Calculations on Hf5Al2N3 (R-3m) with hybrid DFT (HSE06) yield a volume of 14.8 Å³/atom. Calculations on Zr4RhMn (I422) with DFT (PBEsol) yield a volume of 18.9 Å³/atom. Calculations on Ag2CdSnSe3Te (Cm) with N12 yield a volume of 29.0 Å³/atom. In experiments on WB2 (P6/mmm), the volume is 8.03 Å³/atom (diffraction). Calculations on WB2 (tungsten diboride) (R-3m) with DFT-LDA yield a volume of 8.9 Å³/atom. With GFN1-xTB (tight binding), we obtain for InGa6As5P2 (Imm2) a volume of 23.7 Å³/atom. In the lab, C5H8O3 (C2/c) shows a volume of 8.71 Å³/atom (100 K, diffraction). With rVV10, we obtain for C5H8O3 (C2/c) a volume of 8.3 Å³/atom. With DFT (PBEsol), we obtain for Sn2GeSe3 (C2/m) (C2/m order) a volume of 24.6 Å³/atom. When C34H42N6NiS4 (P-1) is measured, the volume is 10.96 Å³/atom (296 K, diffraction). Calculations on C34H42N6NiS4 (P-1) with HSE06+D3(BJ) (remark: doubtful: the cell isn't fully relaxed) yield a volume of 10.0 Å³/atom. With vdW-DF2, we obtain for MgZrSe2 (P63/mmc) a volume of 22.4 Å³/atom. With DFT (PBEsol), we obtain for ordered Rb2MgSn0.5Si0.5 (Amm2) a volume of 39.3 Å³/atom. With DFT (r2SCAN), we obtain for V10MnCuSi4 (I-42m) (under 20 GPa) a volume of 11.5 Å³/atom. With SevenNet-l3i5 (machine-learned potential), we obtain for HfNi4Au (F-43m) a volume of 13.2 Å³/atom.